First-principles data

Sc4In (space group I4/m); r2SCAN meta-GGA; scandium 3d density of states at the Fermi energy per eV per scandium atom 0.77; indium 5s density of states at the Fermi energy per eV per indium atom 0.007; indium 5p density of states at the Fermi energy per eV per indium atom 0.22
monoclinic Sn2Au2Sb (space group #9); r²SCAN+rVV10; number of 5s electrons per antimony atom in filled states 1.8; band center ε_5s − E_F of occupied Sb states -9.30 eV; number of 5p electrons per antimony atom in filled states 3.3; band center ε_5p − E_F of occupied Sb states -3.32 eV
triclinic C16H16N4O (space group #2); r²SCAN+rVV10; avg. Bader charge (C) 0.14 e; avg. Bader charge (H) 0.14 e; avg. Bader charge (O) -0.82 e; avg. Bader charge (N) -0.92 e
monoclinic Bi2Ba5 (space group #15); r²SCAN+rVV10; electron effective mass at 8° from the a axis 1.1 m0; electron effective mass along the b axis 1.5 m0; electron effective mass at 8° from the normal to the ab plane 2.1 m0
Li2PdRh2O6 (space group C2/m); r2SCAN meta-GGA; energy separation between the two highest valence bands 0.03 eV
tetragonal SnIn2NiTe (space group #123); r²SCAN+rVV10; DOS at E_F 0.22 per eV per atom
trigonal Sn2MnF6 (space group #164); HSE06 hybrid DFT; theoretical smallest valence-to-conduction band separation at the same k-point 4.13 eV; theoretical band-gap energy (incl. SOC) 3.81 eV
orthorhombic VCoS2 (space group #62); r2SCAN meta-GGA; cobalt 3d density of states at the Fermi energy per eV per cobalt atom 0.69; vanadium 3d density of states at the Fermi energy per eV per vanadium atom 0.61; sulfur 3p density of states at the Fermi energy per eV per sulfur atom 0.075
orthorhombic HgBiCsTe3 (space group #63); r²SCAN+rVV10; Bi quadrupolar coupling magnitude 132 MHz; highest zero-field quadrupole resonance frequency of the Bi nuclei 22.0 MHz
rhombohedral ZrCe3K4S8 (space group #166); r²SCAN+rVV10; magnetic moment at the Ce site 1.03 Bohr magnetons; magnetic moment at the Zr site 0.38 Bohr magnetons
Na5Al3F14 (space group P4/mnc); r2SCAN meta-GGA; enthalpy of formation -3.52 eV per atom; vs experiment: formation enthalpy -7580 kJ/mol (298 K, thermochemical tables)
rhombohedral Fe8Nb3Mg (space group #160); r2SCAN meta-GGA; niobium 4d density of states at the Fermi energy per eV per niobium atom 1.29; iron 3d density of states at the Fermi energy per eV per iron atom 0.60
triclinic C15H12N4O2 (space group #2); r²SCAN+rVV10; average Bader volume of C 9.5 Å3; average Bader volume of H 6.5 Å3; average Bader volume of O 16.3 Å3; average Bader volume of N 10.8 Å3
orthorhombic Zn4Ca3 (space group #71); r2SCAN meta-GGA; enthalpy of formation -0.26 eV per atom
full-Heusler SnPt2Sc; r2SCAN meta-GGA; scandium 3d density of states at the Fermi energy per eV per scandium atom 0.52; platinum 5d density of states at the Fermi energy per eV per platinum atom 0.31; tin 5s density of states at the Fermi energy per eV per tin atom 0.067; tin 5p density of states at the Fermi energy per eV per tin atom 0.37
monoclinic PuCu2Na2S4 (space group #12); r2SCAN meta-GGA; unsigned on-site spin magnetic moment (Pu, w/ SOC) 3.91 Bohr magnetons
rhombohedral Tl2O (dithallium oxide) (space group #166); r²SCAN+rVV10; Pugh's ratio B/G 2.08; longitudinal sound velocity 2.13 km s⁻¹; S-wave velocity V_S 1.15 km s⁻¹; average speed of sound 1.29 km s⁻¹; Debye temperature (Θ_D) 135 K; minimum phonon thermal conductivity 0.31 W/m-K
ZrTa5 (space group Cmmm); r2SCAN meta-GGA; ε″ (interband, 3 eV) 13; ε″ (interband, 5 eV) 16
orthorhombic KCuPO4 (potassium copper phosphate) (space group #61); r2SCAN meta-GGA; enthalpy of formation -2.01 eV per atom
Y3Rh3Ga8 (space group Immm); r2SCAN meta-GGA; number of 4d electrons per yttrium atom in filled states 2.0; band center ε_4d − E_F of occupied Y states -2.59 eV; number of 4d electrons per rhodium atom in filled states 8.4; band center ε_4d − E_F of occupied Rh states -2.58 eV; number of 4s electrons per gallium atom in filled states 1.0; band center ε_4s − E_F of occupied Ga states -6.95 eV
orthorhombic BaVBF10 (space group #62); r²SCAN shifted to the HSE06 gap; static index of refraction (electronic only) 1.53; ion-clamped dielectric constant 2.33; refractive index at 589 nm 1.55; optical birefringence (λ → ∞) 0.009; optical birefringence at 589 nm 0.011; Abbe number 30
triclinic AgCeBr6 (space group #2); r²SCAN+rVV10; first-neighbor distance r(Ag–Br) 2.62 angstrom; first-neighbor distance r(Ce–Br) 2.72 angstrom
monoclinic PaBaRb2Se4 (space group #10); r²SCAN+rVV10; m*_DOS (electrons) 8.2 m0; N_c at room temperature 5.8e+20 per cm³; energy separation to the next conduction band of the same spin 0.03 eV; DOS effective mass m*_DOS (holes) 24 m0; effective density of states at the valence band edge at room temperature 2.9e+21 per cm³; ΔE to next VB (same spin) 1.37 eV
RbTl2UCl6 (space group R3); r²SCAN+U; enthalpy of formation -1.82 eV per atom
rhombohedral AlGdH6 (space group #166); r2SCAN meta-GGA; distance to the convex hull 14 meV per atom; cohesive energy (E_coh) 3.06 eV per atom; mass density 4.58 g cm⁻³
garnet-type In2Sr3Ge3O12; r2SCAN meta-GGA; band gap pressure coefficient 50.6 meV/GPa; theoretical volume deformation potential of the band gap a_V -6.38 eV; theoretical direct-gap volume deformation potential a_V -6.38 eV; hydrostatic bulk modulus 126 GPa
Pt3In (space group I4/mmm); r2SCAN meta-GGA; EFG tensor eigenvalue V_zz for In -0.84 ×10²¹ V/m²; quadrupole asymmetry parameter for indium 0.00; In quadrupolar coupling magnitude 15.7 MHz; highest zero-field quadrupole resonance frequency of the In nuclei 2.61 MHz
monoclinic Cu2Pd6Ti (space group #12); r2SCAN meta-GGA; resistivity–mean free path product along the worst axis 23.2 ×10⁻¹⁶ Ω m²
orthorhombic Pd7Mg2Sb2 (space group #44); r2SCAN meta-GGA; colour parameter L* 80; a* (CIELAB colour) 0.00; CIELAB b* 8; chroma in the CIE L*a*b* colour space 8
NaCl-type scandium monophosphide; r2SCAN meta-GGA; scandium 3d density of states at the Fermi energy per eV per scandium atom 0.12; phosphorus 3p density of states at the Fermi energy per eV per phosphorus atom 0.080
orthorhombic Pt5IrHf2 (space group #55); r2SCAN meta-GGA; real permittivity ε′ at 633 nm 10; absorptive part ε_2 of the complex permittivity for 633 nm light 26
tetragonal Al6CrHf (space group #123); r2SCAN meta-GGA; DOS at E_F 0.26 per eV per atom